Computed values

When Ti4ZnInN2 [P-6m2] is calculated with r2SCAN, the density of states within about 0.2 eV of the Fermi level is 0.453 states/eV per atom.
When intermetallic Ru2NiAl3 [P-3m1, trigonal] is calculated with HSE12s, the lowest optical phonon at the zone centre (negative if imaginary) is 209.3 cm⁻¹.
We ran r²SCAN+rVV10 on SnSb2Te4 [R-3m, rhombohedral] (biaxial ε∥ = +1.2%, (0001) plane) and found that its calculated smallest direct gap is 0.341 eV.
We ran MACE-MPA-0 (machine-learned potential) on Al2CTe [P-4m2] (remark: doubtful: it relaxed to a cell whose proportions differ from the given one's by over 8%) and found that its bulk modulus is 86 GPa.
We ran r2SCAN on ordered Mg0.25Cd0.25Zn0.5Te [R3m, rhombohedral] (remark: without LO-TO splitting) and found that its highest zone-center phonon is 276 cm-1.
We ran optB88-vdW on rock-salt InN (biaxial ε∥ = -0.8%, (110) plane) and found that its volume is 13.1 Å³/atom. Experiment gives unstrained InN (P63mc) a volume of 15.39 Å³/atom (diffraction).
We ran r²SCAN+rVV10 on PdGeS4 [P2/m, monoclinic] (constrained to the PdGeSe4 lattice) and found that its mean distance to the nearest neighbour is 2.429 Å and its mean distance from the S site to its 3 nearest neighbours is 2.445 Å.
When CdSe (cadmium selenide) [P6222, hexagonal] is calculated with PBEsol, the volume is 24.9 Å³/atom. When CdSe (P63mc) is measured, the volume is 28.05 Å³/atom (diffraction).
When intermetallic TaPt2 [Immm, orthorhombic] (at a pressure of 3 GPa) is calculated with EAM (force field) (remark: doubtful: it relaxed to a cell whose proportions differ from the given one's by over 8%; without LO-TO splitting), the highest zone-center phonon is 147 cm-1.
We ran r2SCAN on La5ScIn2N2 (lanthanum scandium indium nitride) [I4/mmm, tetragonal] and found that its lowest optical phonon at the zone centre (negative if imaginary) is 36.54 cm⁻¹.
We ran revPBE0 on NaBiSeTe [R3m] and found that its calculated smallest direct gap is 2.722 eV.
We ran PBEsol on intermetallic MnFe2Ru [I4/mmm, tetragonal] and found that its formation energy is 0.09 eV/atom.
When Sr2P2O7 [C2/m] is calculated with TPSS, the calculated smallest direct gap is 5.691 eV.
We ran PBEsol on Ta3W2Ti [P3m1] and found that its elastic constant C33 is 334.7 GPa, its elastic constant C44 is 87.70 GPa, its Drude plasma energy (mean over directions) is 5.495 eV, its Drude plasma energy (in the basal plane) is 5.557 eV, its Drude plasma energy (along c) is 5.370 eV and its resistivity times mean free path, ρλ (mean over directions) is 7.575 10⁻¹⁶ Ω m².
We ran r2SCAN on GaB3As3Sb [Cm] and found that its volume is 16.9 Å³/atom.
We ran PBEsol+D3 on Al2InAs2Sb [P3m1, trigonal] and found that its volume is 26.5 Å³/atom.
We ran M06-HF on ordered chalcopyrite SnZnP2 (at a pressure of 2 GPa) and found that its calculated smallest direct gap is 5.798 eV. Experiment gives SnZnP2 (chalcopyrite, I-42d) a band gap of 1.45 eV (300 K, direct, undoped).
When NbIrSn [F-43m] (+1.6% biaxial strain in the (001) plane) is calculated with MACE-MPA-0 (machine-learned potential), the volume is 20.8 Å³/atom.
We ran r²SCAN+SOC on Ti6GaSi [P-6m2] and found that its density of states within about 0.2 eV of the Fermi level is 0.628 states/eV per atom.
When Mg3Zn2Se5 [C2/m] is calculated with PBEsol, the bulk modulus is 71 GPa.
We ran r²SCAN+D3(BJ) on ordered PdTeI0.5Br1.5 [Pm, monoclinic] and found that its density is 6.283 g/cm³, its mean distance to the nearest neighbour is 2.700 Å, its lattice constant a is 6.832 Å, its lattice constant b is 3.913 Å, its lattice constant c is 8.878 Å and its β of the conventional cell is 111.7 °.
When KInSi [P-6m2] is calculated with r2SCAN (remark: doubtful: the gap is so narrow that the bands may be inverted), the electron effective mass is 0.47 m_e.
We ran r2SCAN on V3Mo5 [Im-3m] and found that its volume is 14.7 Å³/atom.
When InTe (indium telluride) [R3m, rhombohedral] (biaxial ε∥ = -3%, (0001) plane) is calculated with HSE06+D3(BJ), the calculated band gap is 1.01 eV. In the lab, unstrained InTe (tetragonal TlSe-type, I4/mcm) shows a band gap of 0.4 eV (77 K, scanning tunnelling spectroscopy).
We ran r2SCAN on ordered AlSi0.5Ge0.5P [Cm, monoclinic] and found that its lattice constant a is 6.728 Å, its lattice constant b is 3.889 Å, its lattice constant c is 9.890 Å, its density is 2.855 g/cm³, its mean distance to the nearest neighbour is 2.372 Å and its mean distance from Si to its 4 nearest neighbours is 2.411 Å.
When In3BP2Sb2 [Pmm2] is calculated with LDA (remark: doubtful: it includes the strain energy of another functional's geometry), the formation energy is 0.16 eV/atom.
When Li2TlAlSe4 (lithium thallium aluminum selenide) [I-4, tetragonal] (biaxial ε∥ = -2%, (001) plane) is calculated with r2SCAN, the static dielectric constant is 9.8.
When ordered Sc0.375In0.375Al0.25N [P2/m, monoclinic] is calculated with r2SCAN (remark: doubtful), the hole mass (harmonic mean over directions) is 0.610 m_e.
We ran PBEsol on CaPd2P4 (calcium palladium phosphide) [I4/mmm, tetragonal] (constrained to the BaPd2P4 lattice) and found that its density of states within about 0.2 eV of the Fermi level is 0.270 states/eV per atom.
When CaMg2In2N4 [Cm] is calculated with LDA (remark: doubtful), the hole mass (harmonic mean over directions) is 0.487 m_e.
When In3ScAl2Sb6 [Pmm2] is calculated with HSE06, the electron effective mass is 0.35 m_e.
We ran GFN1-xTB (tight binding) on B4P2AsSb [P-4m2, tetragonal] and found that its lowest optical phonon at the zone centre (negative if imaginary) is 103.4 cm⁻¹.